Cs2NaAl3F12 (R-3m): theory against experiment

Volume
- experiment: 14.44 Å³/atom (diffraction)
- experiment: 14.44 Å³/atom (diffraction)
- calculated, r2SCAN+rVV10: 14.15 Å³/atom
- calculated, DFT (r2SCAN): 14.43 Å³/atom
- calculated, r2SCAN0: 14.18 Å³/atom
- calculated, DFT (PBE): 15.26 Å³/atom